Calculated properties

r2SCAN meta-GGA run on In2Al2BP5 (space group Cm, monoclinic), under biaxial strain of -2.4% in the (010) plane finished: volume = 19.7 Å³/atom
rev-vdW-DF2 run on Ti2I5Br (space group Amm2, orthorhombic), under biaxial strain of +3% in the (001) plane finished: volume = 35.4 Å³/atom
MEAM (force field) run on Co5Cu (space group P2/m, monoclinic), under biaxial strain of +1.5% in the (010) plane finished: volume = 11.5 Å³/atom
r²SCAN+D3(BJ) run on silicon disulfide (space group C2/m, monoclinic) finished: volume = 17.0 Å³/atom; vs experiment: SiS2 (I-42d): volume = 21.34 Å³/atom (diffraction)
DFT (PBEsol) run on cobalt (space group Pm-3n, cubic) finished: volume = 10.6 Å³/atom; vs experiment: Co (Fm-3m): volume = 11.13 Å³/atom (diffraction)
PET-OMat-S (machine-learned potential) run on TiNiSi3 (space group Cmmm, orthorhombic) finished: volume = 14.3 Å³/atom
DFT (PBEsol) run on RbAuTeSe2 (space group C2/c, monoclinic) finished: volume = 30.2 Å³/atom
HSE06 hybrid DFT run on Rh2NiAgAl4 (space group Amm2, orthorhombic), at 10 GPa finished: volume = 12.9 Å³/atom